DFT results

Formula & Space group & System & Theory & Remark & Result & experiment \\
\hline
orthorhombic In₃AlNSb₃ & Amm2 & +3% shear strain between [010] and [001] & r²SCAN & - & density of electronic states g(E) within roughly 0.2 eV on either side of the Fermi level 0.207 states/eV per atom; E_strained − E_unstrained 1.991 meV per atom; τ 0.776 GPa & - \\
trigonal Zr₃Nb₂MoN₆ & P3m1 & - & vdW-DF2 & - & cell volume per atom 12 Å³ per atom & - \\
tetragonal YPdCdGe₂ & I4̄m2 & - & HSE06 & - & cell volume per atom 19 Å³ per atom & - \\
Cd3Pt4Hg & I4/mmm & on the lattice of Cd3Pt4Zn & PBEsol & - & lowest optical-branch frequency at the BZ center (negative for an imaginary mode) 81.77 cm^-1 & - \\
orthorhombic Y₂PtP & Amm2 & on the lattice of Ca2PtP & SCAN & - & density of electronic states g(E) within roughly 0.2 eV on either side of the Fermi level 0.437 states/eV per atom; mean carrier speed at the Fermi energy 3.762 10⁵ m/s & - \\
orthorhombic CdHgSTe & Pmm2 & - & TPSS & - & calculated electronic band gap 0.0 eV & - \\
GaB4As4Sb & Imm2 & - & PET-MAD-S 1.6 (machine-learned potential) & - & lowest optical-branch frequency at the BZ center (negative for an imaginary mode) 85.33 cm^-1 & - \\
tetragonal zinc(II) oxide & I4/m & - & PBEsol & doubtful & average electronic part of the relative permittivity 4.183; mean long-wavelength refractive index 2.045 & ZnO (P63mc): refractive index 2.02 (average, white pigment); ZnO (wurtzite, P63mc): electronic permittivity 3.74 \\
orthorhombic TiTaCo₂Si₂ & Amm2 & -2.4% biaxial strain in the (010) plane & PET-OMat-S (machine-learned potential) & without LO-TO splitting & highest-frequency Γ mode without LO–TO splitting 415 cm^-1 & - \\
monoclinic W₂NbC₂Si & Cm & - & r2SCAN+D3(BJ) & - & density of electronic states g(E) within roughly 0.2 eV on either side of the Fermi level 0.494 states/eV per atom & - \\
beta-Sn & I41/amd & -1.2% uniaxial strain along [100] & TPSS & - & cell volume per atom 28 Å³ per atom & unstrained Sn (I41/amd): volume 27.06 Å³/atom (298 K, diffraction) \\
tetragonal Y₆Mg₂AlIn₃ & I4mm & on the lattice of Y6Zn2AlIn3 & r2SCAN+SOC & - & density of electronic states g(E) within roughly 0.4 eV on either side of the Fermi level 0.568 states/eV per atom & - \\
Ba2Y2Ag2S4TeSe & Amm2 & - & HSE06 & doubtful: it includes the strain energy of another functional's geometry & ΔH_mix relative to BaYAgS₂Se (Cmcm) and BaYAgS₂Te (Cmcm) 6.777 meV per atom & - \\
rhombohedral PtNi₂Si₄ & R3̄m & at 6 GPa & MACE-MPA-0 (machine-learned potential) & without LO-TO splitting & highest-frequency Γ mode without LO–TO splitting 375 cm^-1 & - \\
GaTiO & P4/nmm & - & HSE06 & - & B0 100 GPa & - \\
monoclinic Li₂RbPSe₃S & Cm & - & r²SCAN & - & total (electronic + ionic) dielectric constant 7 & - \\
BiY3Se6 & Pm & - & r2SCAN+D3(BJ) & - & mean Y-site bond distance (CN = 6) 2.880 Å & - \\
monoclinic Ba₂BiSbO₆ & - & +3% uniaxial strain along [100] & M06-SX & - & calculated electronic band gap 3.1 eV & - \\
rhombohedral LaCo₂Si & R3̄m & - & r²SCAN & without LO-TO splitting & highest-frequency Γ mode without LO–TO splitting 378 cm^-1 & - \\
MoAlB4 & P6/mmm & -2.4% uniaxial strain along [1-100], other dimensions held & HSE06 & - & calculated electronic band gap 0.0 eV & - \\
Pb2Sb2O4BrCl & Amm2 & -1.6% uniaxial strain along [001] & PBEsol & - & E_strained − E_unstrained 0.692 meV per atom; applied uniaxial stress (σ > 0 for tension) -0.740 GPa & - \\
tetragonal ScAlIr₂ & P4/mmm & - & PET-OMAD-S (machine-learned potential) & - & B0 200 GPa & - \\
triclinic Li₂Sr₂BrCl₅ & P1 & - & MACE-MPA-0 (machine-learned potential) & - & B0 7 GPa & - \\
tetragonal MgLu₂SiO₆ & I4/m & - & MS-PBEl & - & average electron effective mass 0.74 m_0 & - \\